First-principles data

HSE06 hybrid DFT run on OsKF₆(11-20) surface [R-3], 7.5 Å slab finished: highest spin magnetic moment among all atomic sites = 1.485 μB
r2SCAN meta-GGA run on Sn6SiGe7 [R3m], Pb substituting for Sn (site 3 of 6), 16.7% Pb finished: lattice parameter along the a axis = 4.292 Å, unit-cell edge length c = 74.20 Å, ⟨dNN⟩ (dopant site, 4-fold coordination) = 2.741 Å, change in cell volume per atom = 1.486 %
HSE06 hybrid DFT run on GaSrSiH [P3m1] finished: calculated direct band gap = 1.759 eV
r2SCAN meta-GGA run on Ga₂ZnY₃(110) surface [P4/mmm], 9.9 Å slab finished: D(E) averaged from about 0.2 eV below to about 0.2 eV above EF = 0.630 states/eV per atom
DFT (PBEsol) run on MnCr3Pt12 [Im-3m] finished: D_calc = 18.38 g cm⁻³, mean nearest-neighbour distance = 2.725 Å, lattice parameter along the a axis = 7.726 Å, average distance between Mn and its 12 nearest neighbours = 2.740 Å, average distance between Cr and its 12 nearest neighbours = 2.729 Å
HLE17 run on InYO₃ [P6₃cm] finished: calculated widest DOS gap near the Fermi level EF = 3.015 eV, calculated electronic gap between occupied and empty levels = 3.015 eV; vs expt.: band gap 3.8 eV (powder, diffuse reflectance edge)
r2SCAN meta-GGA run on MgScPdNi [F-43m], neutral Pd-on-Ni antisite, 32-atom cell finished: D(E) averaged from about 0.4 eV below to about 0.4 eV above EF = 0.583 states/eV per atom
DFT (PBEsol) run on GaZnIr₂ [P4/mmm], neutral O at an interstitial site, supercell of 32 atoms finished: D(E) averaged from about 0.4 eV below to about 0.4 eV above EF = 0.339 states/eV per atom
HSE06 hybrid DFT run on CdZn4O5 [I-4], (100) surface, 3.7 Å film finished: mean nearest-neighbour distance = 1.851 Å, extent of the slab's atomic coordinates along the surface normal = 2.456 Å, min. internuclear distance = 1.806 Å
BEEF-vdW run on NiCoPt₅Fe₃ [Pm] finished: calculated electronic band gap = 0.00 eV
r2SCAN meta-GGA run on Ni₃Ti₃GeSi₂, (10-10) surface slab, ≈10-Å-thick layer with the outermost Si substituted by V, indices in the ordered crystal's lattice basis finished: D(E) averaged from about 0.2 eV below to about 0.2 eV above EF = 0.640 states/eV per atom, spin polarisation near the Fermi level = 16.86 %, highest spin magnetic moment among all atomic sites = 2.139 μB
DFT (PBEsol) run on PdSr₃Ba(100) surface [I4mm], 6.0 Å slab finished: D(E) averaged from about 0.2 eV below to about 0.2 eV above EF = 0.719 states/eV per atom
r2SCAN meta-GGA run on HgCa₂O₃ [Immm] finished: average volume per atom = 13.9 A^3/atom
HSE06 hybrid DFT run on Co5Pt2 [C2/m], (001) surface, 17.1 Å film (remark: doubtful: it includes the strain energy of another functional's geometry) finished: surface energy = 1.52 J/m2
r2SCAN meta-GGA run on DyCuSb2 [P4/nmm] finished: D(E) averaged from about 0.2 eV below to about 0.2 eV above EF = 0.815 states/eV per atom, spin polarisation near the Fermi level = -65.78 %, highest spin magnetic moment among all atomic sites = 4.583 μB
DFT (PBEsol) run on Cu₃O₂F₂ [P2₁/c] (remark: doubtful: two programs disagree under PBEsol) finished: D(E) averaged from about 0.4 eV below to about 0.4 eV above EF = 0.471 states/eV per atom